Calculated properties

## rock-salt vanadium mononitride
SevenNet-0 (machine-learned potential) results
remark: without LO-TO splitting
top optical phonon: 272 cm-1

## InGa2Al2N5 (space group R3m), -1.6% biaxial strain in the (11-20) plane
PET-OMat-S (machine-learned potential) results
volume: 11.8 Å³/atom

## SnCd2Se2Te (space group P3m1, #156), at 4.5 GPa
SevenNet-0 (machine-learned potential) results
volume: 24.7 Å³/atom

## cubic perovskite lead hafnate, at 3 GPa
PBE0@PBE results
theoretical band gap: 4.21 eV
experiment: PbHfO3 (perovskite, Pbam) at ambient pressure: band gap 3.4 eV (optical measurement)

## NbSnS4 (space group P2/m, #10), -2.25% uniaxial strain along [010]
PBE+D3(BJ) results
remark: doubtful
energy relative to the unstrained cell: 3.603 meV/atom

## niobium(V) oxide (space group Pbam, #55)
DFT-PBEsol results
energy of formation: -2.65 eV/atom
experiment: Nb2O5 (phase not stated): formation enthalpy -455.2 kcal/mol (298 K, combustion calorimetry)

## ZrCrN2 (space group P4/mmm, #123), +2.25% biaxial strain in the (001) plane, other dimensions held
DFT-PBE results
net moment: 0.77 μB/atom

## InBAsP (space group Pmm2)
DFT (LDA) results
remark: doubtful: it includes the strain energy of another functional's geometry
energy of formation: 0.14 eV/atom